DFT results

In8SSe3Te4, two-dimensional crystal, strained +3% along both in-plane axes by PBE0@PBE (remark: doubtful) -> E_vac − E_CBM 3.88 eV
Mn2P2S3Te3, two-dimensional crystal by GGA-PBEsol -> lattice parameter a 6.303 Å, average nearest-neighbor distance ⟨d_NN⟩ 2.300 Å, z_max − z_min of the atomic positions 3.279 Å, minimum first-shell coordination distance d_min of Mn 2.498 Å, distance from Mn to its farthest first-shell neighbor 2.808 Å
cubic diamond (C), -1% equibiaxial strain in (001) by DFT-LDA -> energy difference ΔE with respect to the unstrained lattice 4.093 meV per atom, average in-plane stress (σ_xx + σ_yy)/2 (tensile > 0) -12.11 GPa
Fe2Ni3Pd2Ru [Pmm2, #25], -1.5% equibiaxial strain in (010) by GGA-PBE -> distance from Ni to its farthest first-shell neighbor 2.666 Å, strain perpendicular to the (010) plane 1.597 %
Ba2O6TiZr [Fm-3m, #225], +1% equibiaxial strain in (001) by rigid-ion Morse (force field) -> minimum optical phonon frequency ω_min at the Γ point (imaginary modes negative) 118.0 cm^-1
LaYB6C6 [R3m], +2% biaxial strain in the (0001) plane, other dimensions held by GGA-PBEsol -> average DOS within approximately ±0.4 eV of the Fermi level 0.200 states/eV per atom, energy difference ΔE with respect to the unstrained lattice 7.213 meV per atom, average in-plane stress (σ_xx + σ_yy)/2 (tensile > 0) 5.932 GPa
InGa2AlP4 [Pm] by PET-OMAD-S (machine-learned potential) -> formation energy -0.37 eV/atom
hcp Hf [P6_3/mmc, #194] by GGA-PBEsol -> volume 21.6 Å³ per atom [expt.: volume = 22.38 Å³/atom (diffraction)]